{"formula": "Sr₂SnO₄", "sg": "P4₂/ncm", "xc": "hybrid DFT (HSE06)", "formation energy from the elements [eV per atom]": -2.48}
{"formula": "Sn₃CuO₄", "sg": "Amm2", "case": "sheet, 1-layer", "xc": "MS-PBEl", "remark": "doubtful", "E_vac − EF [eV]": 4.50}
{"formula": "C3NH5Br", "sg": "P-1", "xc": "rVV10", "mean atomic volume [Å³/atom]": 10.7, "expt.": "volume = 10.66 Å³/atom (100 K, diffraction)"}
{"formula": "SrCaPt₈B₂", "sg": "P6/mmm", "case": "C atom occupying a B lattice site (C_B), x_C = 16.7%", "xc": "r2SCAN+SOC", "near-Fermi-level density of states (DOS, window half-width ≈ 0.4 eV) [states/eV per atom]": 0.472}